First-principles data

With r2SCAN+rVV10, we obtain for C5H8F4N2O (C2/c, No. 15) a formation energy of -0.27 eV per atom.
With PET-MAD-S 1.6 (machine-learned potential), we obtain for Ag2HgSiSe2Te2 (Cm) (Cm order with 58% unlike pairs) a shear modulus (Hill average) of 13.53 GPa, a Young's modulus (Hill average) of 36.78 GPa, a highest zone-centre vibration of the computed cell of 383.6 cm⁻¹, an energy relative to the Fmm2 order of -1.131 meV/atom, a Poisson's ratio (Hill average) of 0.360 and a longitudinal speed of sound in a polycrystal of 3.150 km/s.
Calculations on Ga2AlAs3 (Cm, No. 8) with MACE-MPA-0 (machine-learned potential) yield a shear modulus (Hill average) of 32.59 GPa, a Young's modulus (Hill average) of 84.95 GPa, an energy relative to the Cmc21 order with 33% unlike pairs of -0.330 meV/atom, a Poisson's ratio (Hill average) of 0.303, a Vickers hardness (empirical estimate) of 4.921 GPa and a longitudinal speed of sound in a polycrystal of 5.022 km/s.
With MACE-MPA-0 (machine-learned potential), we obtain for PtNi6Cu (P4/mmm, No. 123) a formation energy of -0.01 eV per atom.
Calculations on Cs2KHSe2O8 (C2/m, No. 12) with r2SCAN meta-GGA yield a volume of 18.3 Å³ per atom.
Calculations on CaLaNi4Ge4 (P4/mmm, No. 123) with DFT (PBEsol) yield a volume of 16.5 Å³ per atom.
Measurements on unstrained NbCo2Al (Fm-3m) find an ordered moment of 0.67 μB (for Co). With r2SCAN meta-GGA, we obtain for Heusler NbCo2Al (Fm-3m) (-1.5% uniaxial strain along [001], other dimensions held) a density of states within about 0.2 eV of the Fermi level of 0.211 states/eV per atom, a mean Fermi velocity of 4.599 10⁵ m/s, a spin polarisation near the Fermi level of 99.97 % and a largest spin moment on one atom of 1.175 μB.
Calculations on CrB3 (R-3m, No. 166) (keeping the MoB3 lattice) with r2SCAN meta-GGA yield a shear modulus (Hill average) of 140.2 GPa, a Young's modulus (Hill average) of 315.2 GPa, an elastic constant C11 of 434.4 GPa, an elastic constant C12 of 72.35 GPa, an elastic constant C13 of 47.30 GPa and an elastic constant C33 of 176.0 GPa.
With DFT (PBEsol), we obtain for Mg2AsN3 (Cmc21, No. 36) a volume of 12.1 Å³ per atom.
With MACE-MPA-0+D3(BJ) (machine-learned potential), we obtain for ScPb2TaO6 (P21/c, No. 14) a formation energy of -2.58 eV per atom.
With DFT-LDA, we obtain for LaAuSb (P63/mmc, No. 194) (remark: doubtful: it includes the strain energy of another functional's geometry) a formation energy of -0.98 eV per atom.
Calculations on SnGeC10 (P3m1) with MS2 yield a density of states within about 0.4 eV of the Fermi level of 0.126 states/eV per atom.
With r2SCAN+rVV10, we obtain for Ti4CoCu8Al3 (P4/mmm, No. 123) a density of states within about 0.4 eV of the Fermi level of 0.548 states/eV per atom, a spin polarisation near the Fermi level of 4.17 % and a largest spin moment on one atom of 1.810 μB.
With PET-MAD-S 1.6 (machine-learned potential), we obtain for Sr3Cu2Zn2As4 (P-3m1, No. 164) a volume of 22.4 Å³ per atom.
With r2SCAN meta-GGA, we obtain for TiCu3 (Pm-3m, No. 221) a net magnetic moment of 0.42 μB per atom.
Calculations on Sc3As2Se (P-3m1) (+1.5% uniaxial strain along [11-20], other dimensions held) with r2SCAN meta-GGA yield a reflectance at 589 nm of 32.88 %, a refractive index at 589 nm of 3.108, an extinction coefficient at 589 nm of 1.283, a refractive index at 193 nm of 1.859 and an extinction coefficient at 193 nm of 1.865.
With HSE06 hybrid DFT, we obtain for Mn4Pt2ZnCu (C222, No. 21) a formation energy of -0.53 eV per atom.
Calculations on VPbO2 (R-3m) (spins up-up-down-down) with DFT-LDA yield a net magnetic moment of 0.00 μB per atom.
With r2SCAN meta-GGA, we obtain for W3MoN4 (Cm) a density of states within about 0.4 eV of the Fermi level of 0.529 states/eV per atom.
Calculations on Hg2TeS (P4/mmm) with DFT-LDA yield a calculated band gap of 0.00 eV.
With r2SCAN meta-GGA, we obtain for Sr4RhAg3 (R-3m, No. 166) (keeping the Ca4RhAg3 lattice) a mean distance to the nearest neighbour of 3.059 Å and a mean distance from the Sr site to its 14 nearest neighbours of 3.337 Å.
Calculations on TiNb11 (Cmmm, No. 65) ([100] axis strained by -3%, remaining dimensions unchanged) with DFT (PBEsol) (remark: doubtful: the k-mesh, or the interpolation on it, may be too coarse) yield an energy relative to the unstrained cell of 10.90 meV/atom and a uniaxial stress, positive in tension of -6.456 GPa.
With DFT (PBEsol), we obtain for Pt2NiAl4 (R-3m, No. 166) (remark: without LO-TO splitting) a highest zone-center phonon frequency of 337 cm⁻¹.
With HSEsol, we obtain for MnFeCoNi5 (Amm2, No. 38) a density of states within about 0.2 eV of the Fermi level of 0.174 states/eV per atom, a spin polarisation near the Fermi level of 16.07 % and a largest spin moment on one atom of 3.828 μB.